{"compound": "As6Ga5In", "space_group": "#156", "system": "under uniaxial strain of -3% in the [0001] direction", "method": "PBEsol", "remark": "without LO-TO splitting", "highest phonon wavenumber at q = 0 (without LO–TO splitting) [1/cm]": 276}
{"compound": "HfSb", "space_group": "#221", "system": "at the lattice parameters of HfPb", "method": "PBE", "remark": "without LO-TO splitting", "highest phonon wavenumber at q = 0 (without LO–TO splitting) [1/cm]": 106}
{"compound": "Ga2InN3", "space_group": "#119", "method": "GFN1-xTB (tight binding)", "remark": "without LO-TO splitting", "highest phonon wavenumber at q = 0 (without LO–TO splitting) [1/cm]": 471}
{"compound": "N2PtTi", "space_group": "#166", "method": "SevenNet-l3i5 (machine-learned potential)", "remark": "doubtful: it relaxed to a cell whose proportions differ from the given one's by over 8%; without LO-TO splitting", "highest phonon wavenumber at q = 0 (without LO–TO splitting) [1/cm]": 566}
{"compound": "rock-salt BrCs", "space_group": "#225", "system": "pressurized to 1 GPa", "method": "PBE", "remark": "without LO-TO splitting", "highest phonon wavenumber at q = 0 (without LO–TO splitting) [1/cm]": 78, "experiment": "BrCs (Pm-3m) at ambient pressure: highest zone-centre phonon = 76.39 cm⁻¹ (measured phonon dispersion)"}
{"compound": "ordered Si0.5Ge0.25Sn0.25", "space_group": "#6", "method": "r2SCAN", "remark": "without LO-TO splitting", "highest phonon wavenumber at q = 0 (without LO–TO splitting) [1/cm]": 459}
{"compound": "Cu5In3O4", "space_group": "#5", "method": "PBEsol", "remark": "without LO-TO splitting", "highest phonon wavenumber at q = 0 (without LO–TO splitting) [1/cm]": 659}
{"compound": "CoCu", "space_group": "P4/nmm", "method": "PET-OMat-S (machine-learned potential)", "remark": "without LO-TO splitting", "highest phonon wavenumber at q = 0 (without LO–TO splitting) [1/cm]": 274}
{"compound": "AsIn3P2", "space_group": "#156", "system": "+0.75% isotropic strain within the (0001) plane", "method": "GFN1-xTB (tight binding)", "remark": "without LO-TO splitting", "highest phonon wavenumber at q = 0 (without LO–TO splitting) [1/cm]": 334}
{"compound": "1T-HfSe2", "space_group": "#164", "method": "CHGNet 0.3.0+D3(BJ) (machine-learned potential)", "remark": "without LO-TO splitting", "highest phonon wavenumber at q = 0 (without LO–TO splitting) [1/cm]": 213}
{"compound": "rock-salt AgI", "method": "PBE", "remark": "without LO-TO splitting", "highest phonon wavenumber at q = 0 (without LO–TO splitting) [1/cm]": 49, "experiment": "AgI (P63mc): highest zone-centre phonon = 112 cm⁻¹ (nanostructure, Raman scattering)"}
{"compound": "ordered In0.5Ga0.5As", "space_group": "#160", "system": "at the lattice parameters of InGaP2", "method": "MACE-MPA-0 (machine-learned potential)", "remark": "without LO-TO splitting", "highest phonon wavenumber at q = 0 (without LO–TO splitting) [1/cm]": 279}
{"compound": "AlHf2NbO8", "space_group": "#82", "method": "PBEsol", "remark": "without LO-TO splitting", "highest phonon wavenumber at q = 0 (without LO–TO splitting) [1/cm]": 797}
{"compound": "CdCl2-type Cl2Co", "system": "+1.6% [11-20] uniaxial strain, lateral dimensions fixed", "method": "vdW-DF-cx", "remark": "without LO-TO splitting", "highest phonon wavenumber at q = 0 (without LO–TO splitting) [1/cm]": 269}
{"compound": "Al2MgS4", "space_group": "#227", "method": "SevenNet-0+D3(BJ) (machine-learned potential)", "remark": "without LO-TO splitting", "highest phonon wavenumber at q = 0 (without LO–TO splitting) [1/cm]": 435}
{"compound": "rutile TiO2", "space_group": "P42/mnm", "system": "-1.5% biaxial strain in the (001) plane", "method": "GFN1-xTB (tight binding)", "remark": "without LO-TO splitting", "highest phonon wavenumber at q = 0 (without LO–TO splitting) [1/cm]": 700, "experiment": "unstrained TiO2 (rutile, P42/mnm): highest zone-centre phonon = 826 cm⁻¹ (single crystal, B2g mode)"}